* BaSrCa2Si2 (space group Pmn2_1, No. 31): optB88-vdW calculated E_gap 0.29 eV
* RbK3Br4F4 (space group Amm2, No. 38): DD-RSH-CAM+SOC calculated E_gap 5.41 eV
* Ca2OBrI (space group C2/m, No. 12): DFT (PBEsol) vt (polycrystal) 1.580 km/s, Debye characteristic temperature from elastic data 175.1 K
* RbScGeBr2Cl4 (space group C2, No. 5): hybrid DFT (HSE06) calculated E_gap 4.16 eV
* Na4Ag2BrCl5 (space group Cmmm, No. 65): DFT (PBEsol) low-frequency dielectric constant 8.7
* BaSe2 (barium diselenide) (space group C2/c, No. 15): PET-OMAD-S (machine-learned potential) mean atomic volume 31.5 Å³ per atom [measured: volume 33.10 Å³/atom (diffraction)]
* GaSc2In2N5 (space group C2/m, No. 12): hybrid DFT (HSE06) calculated E_gap 2.50 eV
* Sc2TaRu3Si3 (space group Amm2, No. 38): DFT (PBEsol) lowest optical phonon frequency at Γ (imaginary shown as negative) 101.5 cm⁻¹
* TaCo3Zn2 (space group P4/mmm, No. 123): optB88-vdW (remark: doubtful: it includes the strain energy of another functional's geometry) enthalpy of formation -0.13 eV atom⁻¹
* GaAl3As4 (space group P-43m, No. 215), -1.5% biaxial strain in the (001) plane: DFT (PBEsol) total energy per atom referenced to zero strain 3.638 meV per atom, mean in-plane stress σ∥ (positive = tensile) -1.711 GPa
* CoGa2Se4 (space group I-42m, No. 121): PBEsol+DMFT largest screened d-shell local moment in the paramagnetic phase 2.752 μB, largest instantaneous d-shell magnetic moment 2.811 μB
* La3As2Bi (space group P-3m1): DFT (PBEsol) mean atomic volume 30.6 Å³ per atom
* K3Ag3BiP (space group R3m): r²SCAN+D3(BJ)-ATM+SOC enthalpy of formation -0.35 eV atom⁻¹
* ScIn2N3 (space group P-3m1, No. 164), -0.5% biaxial strain in the (0001) plane: PET-OMat-S+D3(BJ) (machine-learned potential) total energy per atom referenced to zero strain 0.771 meV per atom, mean in-plane stress σ∥ (positive = tensile) -2.036 GPa
* PbBrI (space group R-3m, No. 166), at 3 GPa: HISS calculated direct gap Eg,dir 2.765 eV
* ZrAl3-type Pd3In (space group I4/mmm), +1% uniaxial strain along [001]: r²SCAN+SOC mean atomic volume 16.0 Å³ per atom